{"formula": "silver zinc indium telluride (AgZnInTe3)", "sg": "C222_1", "case": "(100)-oriented surface", "xc": "r2SCAN", "E_surf [J m⁻²]": 0.33}
{"formula": "barium titanium nitride (BaTiN2)", "sg": "P2_1/c", "xc": "r2SCAN", "ρ_calc [g/cm³]": 4.92, "signed distance to the hull of all other phases (positive above) [meV per atom]": 15, "E_coh [eV/atom]": 5.58}
{"formula": "intermetallic Fe5Ir3", "sg": "Cmmm", "xc": "r2SCAN", "E_form [eV/atom]": -0.17}
{"formula": "Bi2Se", "sg": "P-3m1", "xc": "r2SCAN+rVV10", "ρ_calc [g/cm³]": 8.85, "signed distance to the hull of all other phases (positive above) [meV per atom]": 58, "E_coh [eV/atom]": 2.76, "density of states at the Fermi level [per eV per atom]": 0.47}
{"formula": "SrAs2O6", "sg": "P6_3/mcm", "xc": "HSE06", "computed band gap [eV]": 5.57}
{"formula": "iron nitride (FeN)", "sg": "F-43m", "case": "(111)-oriented surface", "xc": "r2SCAN", "remark": "may be polar", "E_surf [J m⁻²]": 1.68}
{"formula": "Ti4SiC2", "sg": "P6_3/mmc", "xc": "r2SCAN", "magnetic moment [Bohr magnetons per atom]": 0.00}
{"formula": "ThNI", "sg": "P4/nmm", "xc": "r2SCAN+rVV10", "E_form [eV/atom]": -2.06}
{"formula": "intermetallic MnCu4In", "sg": "P6_3mc", "xc": "r2SCAN", "compression modulus [GPa]": 127}
{"formula": "gallium aluminum nitride (GaAlN2)", "sg": "Pna2_1", "case": "(320)-oriented surface", "xc": "r2SCAN+rVV10", "E_surf [J m⁻²]": 2.45}
{"formula": "tin tungsten oxide (SnWO4)", "sg": "Pnna", "xc": "r2SCAN", "G [GPa]": 44, "modulus of elasticity in tension [GPa]": 111}
{"formula": "magnesium molybdenum oxide (Mg3MoO6)", "sg": "R-3", "xc": "r2SCAN+rVV10", "ρ_calc [g/cm³]": 4.11, "signed distance to the hull of all other phases (positive above) [meV per atom]": 51, "E_coh [eV/atom]": 5.52}
{"formula": "platinum tin silicide (Pt7SnSi2)", "sg": "I4/mmm", "xc": "r2SCAN", "ρ_calc [g/cm³]": 16.21, "signed distance to the hull of all other phases (positive above) [meV per atom]": 5, "E_coh [eV/atom]": 5.86, "density of states at the Fermi level [per eV per atom]": 0.33}
{"formula": "strontium lanthanum oxide (Sr5LaO6)", "sg": "C2/m", "case": "(10-1)-oriented surface", "xc": "r2SCAN", "electron work function [eV]": 3.00}
{"formula": "polarite (BiPd)", "experimental value": "volume 20.90 Å³/atom (diffraction)", "xc": "r2SCAN", "mean atomic volume [Å³ per atom]": 21.4}
{"formula": "Zn3TeSe2", "sg": "Cc", "case": "Bi replacing Te (Bi_Te)", "xc": "the study of a defect (r2SCAN+rVV10, against HSE06's band edges, with one trapped carrier's self-interaction removed)", "defect formation energy for a midgap Fermi level, minimized over the allowed atomic chemical potentials [eV]": 1.15, "mid-gap defect formation energy minimised over sites and allowed chemical potentials [eV]": 1.15}
{"formula": "Nb2NiS5", "sg": "Cmcm", "case": "scheme: MBD-FI, parts: layers", "xc": "HSE06+TS (on r2SCAN+rVV10's structures)", "HSE06+TS exfoliation energy [meV Å⁻²]": 32.3}
{"formula": "BaPdF4", "sg": "I4/mcm", "xc": "HSE06", "computed band gap [eV]": 3.82}
{"formula": "A15-type V3Ge", "experimental value": "formation enthalpy -0.3659 eV/atom (cubic, 298 K)", "xc": "r2SCAN", "E_form [eV/atom]": -0.38}
{"formula": "intermetallic PrGa4", "sg": "Imma", "xc": "r2SCAN", "E_form [eV/atom]": -0.47}
{"formula": "calcium copper phosphide (CaCuP)", "sg": "P6_3/mmc", "case": "neutral Cu-site vacancy (V_Cu)", "xc": "r2SCAN", "net magnetic moment of the vacancy supercell relative to the pristine supercell [μB]": 0.00}
{"formula": "Zr2Co3Ga", "sg": "P63/mmc", "case": "dilute Pb solute", "xc": "r2SCAN", "Pb solution energy E_sol [eV]": 0.81, "enthalpy of solution of Pb at saturation [eV]": 1.17, "Pb-induced volume change per dopant atom [Å^3]": 11.1}
{"formula": "bismuth tin telluride (Bi2SnTe4)", "sg": "R-3m", "xc": "r2SCAN+rVV10", "mean atomic volume [Å³ per atom]": 34.1}
{"formula": "magnesium beryllium telluride (MgBeTe2)", "sg": "I-42d", "xc": "a search for surface states (r2SCAN)", "remark": "may differ on a face or cut of like energy", "computed extent of unoccupied surface states into the band gap [eV]": 0.00, "computed in-gap extent of occupied surface states above the bulk VBM [eV]": 0.00, "computed part of the energy gap E_g taken up by surface states [eV]": 0.00}
{"formula": "MAX-phase SnHf2N", "case": "neutral N-site vacancy (V_N)", "xc": "r2SCAN", "net magnetic moment of the vacancy supercell relative to the pristine supercell [μB]": 0.00}
{"formula": "Ga2ZrI6", "sg": "R-3", "xc": "HSE06", "computed band gap [eV]": 1.72}
{"formula": "LaPd2Ga2", "sg": "P4/nmm", "xc": "r2SCAN", "ρ_calc [g/cm³]": 8.32, "signed distance to the hull of all other phases (positive above) [meV per atom]": -12, "E_coh [eV/atom]": 4.43, "density of states at the Fermi level [per eV per atom]": 0.65}
{"formula": "Mn3Li24GeCl32", "sg": "I4/mmm", "xc": "r2SCAN+U", "remark": "the magnetic order is undecided", "largest atom-resolved magnetic moment [μB]": 4.48, "saturation magnetisation μ_0M_s [T]": 0.05, "energetic preference for ferromagnetism over the lowest-lying alternative ordering [meV per magnetic atom]": -1}
{"formula": "alpha-quartz-type BeF2(01-11) surface", "xc": "r2SCAN+rVV10", "E_surf [J m⁻²]": 0.94}
{"formula": "intermetallic Mn3Ir(10-10) surface", "sg": "P6_3/mmc", "xc": "r2SCAN", "electron work function [eV]": 4.35}
{"formula": "Sc5Si2Te2(100) surface", "sg": "Cmce", "xc": "r2SCAN", "electron work function [eV]": 3.77}
{"formula": "zirconium platinum silicide (Zr2PtSi2)", "sg": "C2/m", "xc": "r2SCAN", "mean atomic volume [Å³ per atom]": 17.1}